First-principles data

formula & symmetry & case & functional & remark & result & measured \\
\hline
monoclinic Cr$_3$Se$_4$ & - & - & HSE06 & - & maximum local spin moment 3.463 Bohr magnetons & ordered moment = 3 μB (for Cr, 4.2 K, Cr II site) \\
quartz (SiO$_2$) & P3$_1$21, no. 152 & +3% biaxial strain parallel to (11$\bar{2}$0) & PBE & - & average volume per atom 14 Å3/atom & unstrained SiO2 (P3121): volume = 12.62 Å³/atom (diffraction) \\
Ba$_2$MnSeO$_6$ & R$\bar{3}$m, no. 166 & - & PBE+U & - & formation energy from the elements -2.3 eV per atom & - \\
PtNi$_3$ & R$\bar{3}$m, no. 166 & non-spin-polarized & r²SCAN & doubtful: it includes the strain energy of another functional's geometry & total energy relative to the FM-initialised calculation 144.9 meV per Ni atom & - \\
PdAg$_4$Cd$_2$Au & R$\bar{3}$m, no. 166 & - & MACE-MPA-0 (machine-learned potential) & - & formation energy from the elements -0.1 eV per atom & - \\
TlReS$_4$ & I4$_1$/amd, no. 141 & - & PBEsol & - & harmonic average of the effective mass of holes over crystal directions 0.769 m0 & - \\
NaInB$_2$C$_2$ & P$\bar{3}$m1, no. 164 & at 1.5 GPa & LDA & - & average DOS within approximately ±0.2 eV of the Fermi level 0.235 states/eV per atom & - \\
BaPbHf$_2$O$_6$ & Pmm2, no. 25 & uniaxial [001] strain of +1.6% & SCAN & doubtful & harmonic average of the effective mass of holes over crystal directions 1.802 m0 & - \\
wurtzite MgSe & - & shear strain of +1.8% between the [0001] and [11$\bar{2}$0] directions & PBEsol & - & static k value 7 & - \\
VN & P6$_3$/mmc, no. 194 & -1% biaxial strain parallel to (0001) & PET-OMat-S (machine-learned potential) & without LO-TO splitting & highest-frequency Γ mode without LO–TO splitting 680 cm^-1 & - \\
W$_2$MoS$_4$Se$_2$ & - & two-dimensional (2D) nanosheet, in-plane strain: +1%, biaxial & PBEsol & - & strain energy 2.807 meV atom⁻¹; average in-plane stress (tensile positive) 1.624 N/m & - \\
NaCl-type RbBr & - & uniaxial [001] strain of -1% & r2SCAN+D3(BJ) & - & conduction-band effective mass 0.38 m0 & - \\